First-principles data

At the PET-OMat-S (machine-learned potential) level, the point defect Sb_{As}^0 (next to 6 Hf) in Hf3ZrSb2As2 (space group P3m1, trigonal) (32-atom host supercell, chemical potentials taken from the elemental phases) shows a formation energy of 1.6 eV. At the DFT (PBEsol) level, the (001) surface of Ba2ScO4 (space group I4/mmm) (19.8 Å film) shows a surface energy of 0.5 J/m2. At the r2SCAN meta-GGA level, ScPd2Cu (space group I4/mmm, tetragonal) shows a formation energy of -0.7 eV/atom. At the PET-OMAD-S (machine-learned potential) level, V2W2B3C (space group Cm, monoclinic) shows an elastic Debye temperature of 648.9 K. According to r2SCAN+SOC, the point defect He_{i}^0 in LaHfGe3 (space group P63/mmc, hexagonal) (30-atom host supercell, chemical potentials taken from the elemental phases) (remark: doubtful: it includes the strain energy of another functional's geometry) has a formation energy of 2.4 eV. According to HSE06 hybrid DFT, FrRbK2Br2Cl2 (space group P2/m, monoclinic) has a calculated band gap of 5.6 eV. According to r2SCAN meta-GGA, Fe3Al (space group Fm-3m) has a lattice constant a of 5.788 Å. Measurements on it find a = 5.791 Å. According to MACE-MPA-0 (machine-learned potential), Mn2Ir2Ni5 (space group C2/m, monoclinic) has a shear modulus (Hill average) of 96.67 GPa, a Young's modulus (Hill average) of 248.5 GPa, a highest zone-centre vibration of the computed cell of 235.5 cm⁻¹, a Poisson's ratio (Hill average) of 0.285, a longitudinal speed of sound in a polycrystal of 5.206 km/s and a transverse speed of sound in a polycrystal of 2.853 km/s.